Calculated properties

Q: What does PBEsol give for SnSi5Ge6 (C2) (uniaxial [010] strain of +1%)?
A: The length of lattice vector a is 12.57 Å, the lattice parameter b is 5.699 Å, the c is 7.959 Å, the density is 4.265 g/cm³, the average nearest-neighbor distance is 2.422 Å and the shortest bond length from Sn to its first coordination sphere is 2.591 Å.

Task: estimate the r2SCAN result for In3PAs2 (I-4m2).
Answer: length of lattice vector a 4.271 Å, c 18.12 Å, density 5.278 g/cm³ and average nearest-neighbor distance 2.606 Å

Q: What does PBE give for Ge2N2O (Cmc2_1) (+2% equibiaxial strain in (001))?
A: The length of lattice vector a is 9.649 Å, the lattice parameter b is 5.966 Å, the c is 5.168 Å, the density is 4.225 g/cm³, the average nearest-neighbor distance is 1.822 Å and the shortest bond length from Ge to its first coordination sphere is 1.802 Å.
Measurements on Ge2N2O (Cmc21) find a = 9.312, b = 5.755, c = 5.105 Å (diffraction, on the paper's own axes).

Q: What does r2SCAN give for IrRh (Pmmm)?
A: The length of lattice vector a is 2.707 Å, the lattice parameter b is 3.831 Å, the c is 8.116 Å, the density is 17.47 g/cm³, the average nearest-neighbor distance is 2.699 Å and the shortest bond length from Rh to its first coordination sphere is 2.696 Å.

Task: estimate the PBE+D3(BJ) result for Sb2Te3 (R-3m) (+1% biaxial strain in the (0001) plane).
Answer: length of lattice vector a 4.317 Å, c 29.50 Å, density 6.553 g/cm³, average nearest-neighbor distance 3.045 Å, shortest bond length from Sb to its first coordination sphere 3.016 Å and longest Sb bond length in the first coordination shell 3.159 Å
As measured, unstrained Sb2Te3 (R-3m) has a density of 6.5 g/cm³ (300 K). As measured, unstrained Sb2Te3 (hexagonal, R-3m) has a = 4.25, c = 30.48 Å.

Task: estimate the PBE result for Sm2PtNiP2 (Pmc2_1).
Answer: length of lattice vector a 4.016 Å, lattice parameter b 8.106 Å and c 6.994 Å

Task: estimate the PBE+U result for Rb4NiSi2O7 (P-1).
Answer: length of lattice vector a 6.425 Å, lattice parameter b 7.137 Å and c 7.287 Å

Q: What does r2SCAN give for KNbSe3 (R3m)?
A: The length of lattice vector a is 7.230 Å, the c is 9.165 Å, the density is 4.430 g/cm³, the average nearest-neighbor distance is 2.631 Å, the shortest bond length from Nb to its first coordination sphere is 2.384 Å and the longest Nb bond length in the first coordination shell is 2.384 Å.

Q: What does r2SCAN give for ordered Cd0.5Zn0.5Se (P-4m2)?
A: The length of lattice vector a is 4.147 Å, the c is 5.970 Å, the density is 5.431 g/cm³, the average nearest-neighbor distance is 2.515 Å, the shortest bond length from Zn to its first coordination sphere is 2.473 Å and the longest Zn bond length in the first coordination shell is 2.473 Å.

Task: estimate the PBEsol result for alpha-lithium gallate (R-3m).
Answer: length of lattice vector a 2.916 Å, c 14.43 Å, density 5.094 g/cm³, average nearest-neighbor distance 2.038 Å, shortest bond length from Ga to its first coordination sphere 2.004 Å and longest Ga bond length in the first coordination shell 2.004 Å
When LiGaO2 (R-3m) is measured, a = 2.911, c = 14.47 Å (α, trigonal). When LiGaO2 (orthorhombic, point group mm2, Pna21) is measured, the density is 4.187 g/cm³ (single crystal).

Task: estimate the PBE+D3(BJ) result for β-gallium selenide (P6_3/mmc) (under an applied pressure of 0.5 GPa).
Answer: length of lattice vector a 3.758 Å, c 15.78 Å, density 5.119 g/cm³, average nearest-neighbor distance 2.454 Å, shortest bond length from Ga to its first coordination sphere 2.437 Å and longest Ga bond length in the first coordination shell 2.471 Å
In experiments on GaSe (hexagonal, P63/mmc) at ambient pressure, the density is 5.03 g/cm³. In experiments on GaSe (β (GaS type), P63/mmc) at ambient pressure, a = 3.755 Å (β assignment uncertain).

Task: estimate the PBEsol result for InGaP2 (P3m1).
Answer: length of lattice vector a 3.986 Å, c 13.20 Å, density 4.507 g/cm³ and average nearest-neighbor distance 2.420 Å

Task: estimate the r2SCAN result for Pb3WO5BrCl (Cmcm) (-3% biaxial strain in the (010) plane).
Answer: length of lattice vector a 5.481 Å, lattice parameter b 13.92 Å, c 10.86 Å, density 8.024 g/cm³, average nearest-neighbor distance 2.228 Å and shortest bond length from Br to its first coordination sphere 3.065 Å

Task: estimate the PBEsol result for Co4Pt3Pd (Pmmm) (under an applied pressure of 16 GPa).
Answer: length of lattice vector a 2.603 Å, lattice parameter b 5.207 Å, c 7.162 Å, density 15.87 g/cm³, average nearest-neighbor distance 2.566 Å and shortest bond length from Co to its first coordination sphere 2.564 Å

Q: What does PBE give for ErFeSn (P-62m)?
A: The length of lattice vector a is 7.481 Å and the c is 3.755 Å.

Q: What does PBEsol give for YSc2Al3N6 (C2/m) (-1% equibiaxial strain in (001))?
A: The length of lattice vector a is 5.233 Å, the lattice parameter b is 9.336 Å, the c is 5.281 Å, the density is 4.624 g/cm³, the average nearest-neighbor distance is 2.044 Å and the shortest bond length from Y to its first coordination sphere is 2.272 Å.